First-principles data

When Rb3LiSb4O12 in P3 is calculated with r2SCAN, the formation energy is -1.8 eV/atom.

When orthorhombic lanthanum manganese oxide LaMnO3 in Imma is calculated with r2SCAN+U, the average volume per atom is 12 A^3/atom. Measurements on LaMnO3 (Pnma) find a volume of 12.24 Å³/atom (298 K, diffraction).